DFT results

formula & space group & case & theory & remark & result & lab value \\
\hline
L12 YPt$_3$ & - & - & DFT (r2SCAN) & - & volume 17.2 Å³ per atom & volume 16.93 Å³/atom (diffraction) \\
LuCu4Be & P-6m2 & spin-orbit: if heavy & Ziman's formula (on r2SCAN's electron-phonon coupling, with PBEsol's spin-orbit correction) & - & rise of the phonon-limited resistivity with temperature at 300 K in r2SCAN, with any correction for spin-orbit coupling 0.364 % per K & - \\
ErNi3Al9(11-23) & R32 & nonmagnetic calculation & DFT (r2SCAN) & - & surface energy 1.77 J/m² & - \\
Cd4TeSe3 & P-43m & - & B3LYP & - & electronic permittivity 6.74; lowest optical vibration at Γ 45 cm⁻¹; highest vibration at Γ, with the longitudinal shift 186 cm⁻¹ & - \\
YZrPt$_6$ & P4/mmm, tetragonal & - & the Boltzmann equation for a metal (on r2SCAN's electron-phonon coupling, with PBEsol's spin-orbit correction) & - & mean free path of electrons at 300 K in r2SCAN, with any correction for spin-orbit coupling 16.5 nm; phonon-limited resistivity at 300 K in r2SCAN, with any correction for spin-orbit coupling 17.07 μΩ cm; resistivity at 300 K of a square wire 8 nm wide in r2SCAN, with any correction for spin-orbit coupling 32.4 μΩ cm; Drude lifetime of the electrons at 300 K in r2SCAN, with any correction for spin-orbit coupling 23.3 fs; ratio of the highest to the lowest resistivity by direction in r2SCAN, with any correction for spin-orbit coupling 1.13; phonon-limited resistivity at 300 K along the best direction in r2SCAN, with any correction for spin-orbit coupling 16.43 μΩ cm & - \\
stillwellite-type lead borophosphate(11$\bar{2}$1) & - & - & DFT (r2SCAN) & - & surface energy 0.61 J/m² & - \\
Bi$_6$NbO$_{12}$(11$\bar{2}$0) & R$\bar{3}$, rhombohedral & - & DFT (r2SCAN) & - & surface energy 0.33 J/m² & - \\
AlPSe$_2$S$_2$ & C2, monoclinic & - & r2SCAN+rVV10 & - & net moment 0.00 μB per atom & - \\
Ba$_3$Al$_{10}$TiO$_{20}$ & C2/m, monoclinic & - & DFT (r2SCAN) & - & energy of formation -3.33 eV per atom & - \\
Ba$_2$LaBiO$_6$ & C2/m, monoclinic & - & r2SCAN+rVV10 & - & volume 16.9 Å³ per atom & - \\
YMoN2 & P-1 & - & hybrid DFT (HSE06) & - & computed band gap 0.96 eV & - \\
BaZnCl$_4$ & Pnna, orthorhombic & - & r2SCANh & - & computed band gap 6.17 eV & - \\
NiO$_2$ (nickel(IV) oxide) & R$\bar{3}$m, rhombohedral & - & r2SCAN+U & - & computed least direct gap 1.92 eV & - \\
Ca$_2$BiF & P4/nmm, tetragonal & - & hybrid DFT (HSE06) & - & computed least direct gap 1.68 eV & - \\
La$_3$IrSn & Pnma, orthorhombic & - & DFT (r2SCAN) & - & width of the hyperbolic range of photon energy 0.00 eV; chroma C* 3; lightness L* 75; redness a* 1; yellowness b* 3; least plasma energy over polarisations 2.11 eV & - \\
Al$_2$BiP & I$\bar{4}$2d, tetragonal & - & an optimally tuned hybrid (PBE-based, with a spin-orbit correction) & - & computed excess of the least direct gap over the band gap, by the optimally tuned hybrid 0.00 eV & - \\
columbite-type magnesium metaniobate & - & - & DFT (r2SCAN) & - & energy of formation -2.99 eV per atom & formation enthalpy -2576 kJ/mol, or -2.966 eV/atom (powder, DSC heat of reaction of MgO with Nb2O5) \\
Sc2O2S & P63/mmc & - & r2SCAN+rVV10 & - & volume 13.4 Å³ per atom & volume 13.43 Å³/atom (diffraction) \\
ordered AgIn$_{0.5}$Al$_{0.5}$O$_2$ & P$\bar{3}$m1, trigonal & - & hybrid DFT (HSE06) & - & computed least direct gap 3.00 eV; computed band gap with spin-orbit coupling 2.03 eV & - \\
alpha-Sr$_2$VO$_4$ & - & - & DFT (r2SCAN) & - & volume 13.1 Å³ per atom & volume 13.22 Å³/atom (diffraction) \\
Ca$_5$Hg$_3$ & I4/mcm, tetragonal & - & DFT (r2SCAN) & - & shear modulus 9 GPa; Young's modulus 25 GPa & - \\
NbNiGe$_2$(001) & P4/nmm, tetragonal & - & DFT (r2SCAN) & - & surface energy 1.87 J/m² & - \\
Lu$_2$S$_3$ (lutetium sesquisulfide) & R$\bar{3}$c, rhombohedral & - & DFT (r2SCAN) & - & lattice thermal conductivity along a at 300 K by the Boltzmann equation in r2SCAN 5.93 W/(m K); lattice thermal conductivity along b at 300 K by the Boltzmann equation in r2SCAN 5.93 W/(m K); lattice thermal conductivity along c at 300 K by the Boltzmann equation in r2SCAN 7.65 W/(m K); free path beyond which half of the heat is carried at 300 K by the Boltzmann equation in r2SCAN 116.4 nm; mean lattice thermal conductivity with one isotope of each element at 300 K by the Boltzmann equation in r2SCAN 6.51 W/(m K); share of the heat-carrying phonons' scattering that is by four-phonon collisions at 300 K by the Boltzmann equation in r2SCAN 6.2 % & - \\
TaGa$_3$ & I4/mmm, tetragonal & wavelength: 2880, thickness: 10 & r2SCAN, from the optical spectrum & - & plasma energy of the free electrons 2.49 eV & - \\
Ba$_2$SrB$_{18}$ & P4/mmm, tetragonal & - & hybrid DFT (HSE06) & - & computed band gap 0.38 eV & - \\
Sc$_5$MgIn$_3$(10$\bar{1}$0) & P6$_3$/mcm, hexagonal & - & DFT (PBEsol) & - & work function 4.08 eV & - \\
Al$_{12}$Si & Im$\bar{3}$, cubic & - & DFT (r2SCAN) & - & energy of formation 0.13 eV per atom & - \\
KNi$_4$P$_2$ & R$\bar{3}$m, rhombohedral & - & DFT (r2SCAN) & - & energy of formation -0.45 eV per atom & - \\
BaPb$_2$Bi$_2$(103) & I4/mmm, tetragonal & - & r2SCAN+rVV10 & perhaps lowered by a distortion & surface energy 0.40 J/m² & - \\
ordered Mg$_{0.5}$Hg$_{0.5}$O & R$\bar{3}$m, rhombohedral & - & hybrid DFT (HSE06) & - & computed least direct gap 3.68 eV & - \\
Ta$_4$W$_3$Ru & Pmmm, orthorhombic & - & Eliashberg theory (on r2SCAN's linear response, with PBEsol's spin-orbit correction) & - & Sommerfeld coefficient γ in r2SCAN, with any correction for spin-orbit coupling 9.50 mJ/(mol K²); superconducting temperature by anisotropic Eliashberg theory in r2SCAN, with any correction for spin-orbit coupling 0.0 K; electron-phonon coupling λ 0.223; superconducting temperature by isotropic Eliashberg theory in r2SCAN, with any correction for spin-orbit coupling 0.0 K; product of λ and the phonons' mean square energy in r2SCAN, with any correction for spin-orbit coupling 85 meV²; logarithmic mean energy of the phonons that couple 17.9 meV & - \\
Cs$_2$SnSe$_3$ & C2/m, monoclinic & - & perturbation theory (r2SCAN) & - & electronic permittivity, as AMSET was given it 4.0 & - \\